First-principles data

monoclinic K3Ag2AuAs2 in C2/m; DFT (PBEsol); volume per atom 27 Å³ per atom
Be2Zn2STe3 in Pmm2, at 2 GPa; PBEsol+U; volume per atom 22 Å³ per atom
AgF, isolated sheet, -2% equibiaxial in-plane strain; LAK; conduction band minimum below the vacuum level 4.8 eV
rhombohedral NiB4 in R-3m; OFR2; D(E) averaged from about 0.2 eV below to about 0.2 eV above EF 0.173 states/eV per atom
MnFeSe2 in P-4m2; rev-vdW-DF2; ΔHf -0.3 eV atom⁻¹
rhombohedral Pd3NiSn2Sb6 in R-3, (10-10) plane strained biaxially by +0.5%; BEEF-vdW; calculated band-gap energy 0.0 eV
cubic SnSTe in F-43m; hybrid DFT (HSE06) (remark: doubtful); calculated band-gap energy 0.3 eV
BaPbSn2O6 in Pmm2, -4.5% biaxial strain in the (010) plane, other dimensions held; DFT (PBEsol) (remark: doubtful); directional harmonic mean hole mass ⟨1/mh*⟩⁻¹ 1.405 m_e
Cd3Mg3S2Se4 in P3m1, -2% uniaxial strain along [11-20]; hybrid DFT (HSE06); volume per atom 26 Å³ per atom
triclinic Ag2Mo2O7, (100) plane strained biaxially by -2%; DFT (PBEsol); volume per atom 13 Å³ per atom [experiment: unstrained Ag2Mo2O7 (P-1): volume 13.37 Å³/atom (diffraction)]
gamma-PdCl2 in P2_1/c; optPBE-vdW; bulk modulus 23 GPa
tetragonal Cu2InGaSe4 in I-4; PET-OMAD-S (machine-learned potential); C44 2.47 GPa; Poisson's ratio (Voigt–Reuss–Hill average) 0.342; polycrystalline longitudinal elastic wave velocity vl 2.558 km s⁻¹; transverse elastic wave velocity in the polycrystal 1.253 km s⁻¹; θD from the mean sound velocity 145.2 K
tetragonal SnSi7 in I-42m; DFT (r2SCAN); volume per atom 22 Å³ per atom
rhombohedral Hg4SSe2Te in R3m; N12; volume per atom 30 Å³ per atom
monoclinic Sr2GeO2Te2 in C2/m, under 6 GPa pressure; DFT (r2SCAN); directional harmonic mean hole mass ⟨1/mh*⟩⁻¹ 0.346 m_e
tetragonal YHf4Fe5 in P4/mmm; DFT (PBEsol); volume per atom 15 Å³ per atom